BaYInO4 (P21/c)
functional: HSE06
theoretical lowest direct bandgap: 4.19 eV
theoretical fundamental gap including spin–orbit effects: 4.20 eV

Li₂FeTeO₆ (No. 1)
functional: r2SCAN+U
theoretical lowest direct bandgap: 0.61 eV
theoretical fundamental gap including spin–orbit effects: 0.52 eV

LuGaO₃ (No. 194)
functional: HSE06
theoretical lowest direct bandgap: 4.56 eV
theoretical fundamental gap including spin–orbit effects: 4.17 eV

3R-MoSeS (R3m)
functional: GW (G₀W₀@r2SCAN)
theoretical lowest direct bandgap: 1.95 eV
renormalisation factor Z at the valence-band maximum: 0.74
renormalisation factor Z at the conduction-band minimum: 0.76
theoretical fundamental gap including spin–orbit effects: 1.25 eV
theoretical minimum vertical band gap in the presence of SOC: 1.86 eV
experimental value: MoSeS (Janus 1H monolayer, P3m1): optical gap = 1.75 eV (monolayer, 77 K, photoluminescence)

β-TlReO₄
functional: HSE06
theoretical lowest direct bandgap: 4.25 eV
theoretical fundamental gap including spin–orbit effects: 4.17 eV
theoretical minimum vertical band gap in the presence of SOC: 4.17 eV

BaCuTeO₆ (No. 149)
functional: HSE06
theoretical lowest direct bandgap: 1.74 eV
theoretical fundamental gap including spin–orbit effects: 1.61 eV

IrTeSe₂ (No. 1)
functional: HSE06
theoretical lowest direct bandgap: 1.32 eV
theoretical fundamental gap including spin–orbit effects: 0.35 eV
theoretical minimum vertical band gap in the presence of SOC: 1.24 eV

Ba₂SiTe₂S₂ (No. 11)
functional: HSE06
theoretical lowest direct bandgap: 2.55 eV
theoretical fundamental gap including spin–orbit effects: 2.16 eV
theoretical minimum vertical band gap in the presence of SOC: 2.42 eV

Fr₂LiBiI₆ (No. 225)
functional: HSE06
theoretical lowest direct bandgap: 3.11 eV
theoretical fundamental gap including spin–orbit effects: 1.96 eV
theoretical minimum vertical band gap in the presence of SOC: 1.96 eV

K₂SnTa₆Br₁₈ (No. 148)
functional: r2SCAN+rVV10
theoretical lowest direct bandgap: 1.47 eV
theoretical fundamental gap including spin–orbit effects: 1.38 eV

BeCdSi2As4 (I-4)
functional: HSE06
theoretical lowest direct bandgap: 1.85 eV
theoretical fundamental gap including spin–orbit effects: 1.71 eV

SnTc₂F₈ (No. 12)
functional: HSE06
theoretical lowest direct bandgap: 3.15 eV

CH₂N₄O (No. 92)
functional: r2SCAN+rVV10
theoretical lowest direct bandgap: 4.76 eV

Ac2MgH8 (Imm2)
functional: HSE06
theoretical lowest direct bandgap: 3.46 eV
theoretical fundamental gap including spin–orbit effects: 2.89 eV
theoretical minimum vertical band gap in the presence of SOC: 3.44 eV

BiRuTe (No. 14)
functional: HSE06
theoretical lowest direct bandgap: 1.02 eV
theoretical fundamental gap including spin–orbit effects: 0.76 eV
theoretical minimum vertical band gap in the presence of SOC: 0.84 eV

CaSi(PO₄)₂ (No. 12)
functional: HSE06
theoretical lowest direct bandgap: 7.86 eV
theoretical fundamental gap including spin–orbit effects: 7.55 eV

C₁₁H₁₄Cl₂O (No. 4)
functional: HSE06
theoretical lowest direct bandgap: 4.64 eV
theoretical fundamental gap including spin–orbit effects: 4.64 eV

K2CoS2 (Ibam)
functional: HSE06
theoretical lowest direct bandgap: 3.70 eV

YH2Cl (R-3m)
functional: HSE06
theoretical lowest direct bandgap: 2.66 eV
theoretical fundamental gap including spin–orbit effects: 2.46 eV

Na₃Cr₃SiS₈ (No. 166)
functional: HSE06
theoretical lowest direct bandgap: 2.22 eV

YAl₃C₃ (No. 194)
functional: HSE06
theoretical lowest direct bandgap: 1.71 eV
theoretical fundamental gap including spin–orbit effects: 0.60 eV

CsLiPuS₃ (No. 11)
functional: r2SCAN+rVV10
theoretical lowest direct bandgap: 0.74 eV
theoretical fundamental gap including spin–orbit effects: 0.57 eV

K2TiO2S (C2/c)
functional: r2SCAN
theoretical lowest direct bandgap: 3.00 eV

Sr5Ti2N6 (C2/c)
functional: HSE06
theoretical lowest direct bandgap: 2.59 eV
theoretical fundamental gap including spin–orbit effects: 2.59 eV

Al₄C₂SeS (No. 82)
functional: HSE06
theoretical lowest direct bandgap: 2.28 eV
theoretical fundamental gap including spin–orbit effects: 2.25 eV

KNaNbF6 (C2/c)
functional: HSE06
theoretical lowest direct bandgap: 2.34 eV

C₂₆H₂₈CoF₂N₄O₁₀ (No. 2)
functional: HSE06
theoretical lowest direct bandgap: 4.30 eV

C₉H₂₀Cl₄N₄O₂Si (No. 4)
functional: r2SCAN+rVV10
theoretical lowest direct bandgap: 4.04 eV

Y₄Ti₃SnO₁₄ (No. 166)
functional: GW (G₀W₀@r2SCAN)
theoretical lowest direct bandgap: 5.13 eV
renormalisation factor Z at the valence-band maximum: 0.75
renormalisation factor Z at the conduction-band minimum: 0.74
theoretical fundamental gap including spin–orbit effects: 5.10 eV
theoretical minimum vertical band gap in the presence of SOC: 5.10 eV

EuGdAl₃O₇ (No. 4)
functional: HSE06
theoretical lowest direct bandgap: 2.02 eV

AcAgCr₂O₈ (No. 164)
functional: HSE06
theoretical lowest direct bandgap: 3.07 eV
theoretical fundamental gap including spin–orbit effects: 2.98 eV
theoretical minimum vertical band gap in the presence of SOC: 3.04 eV

C₁₈H₁₃AuFP (No. 2)
functional: HSE06
theoretical lowest direct bandgap: 3.87 eV
theoretical fundamental gap including spin–orbit effects: 3.71 eV
theoretical minimum vertical band gap in the presence of SOC: 3.77 eV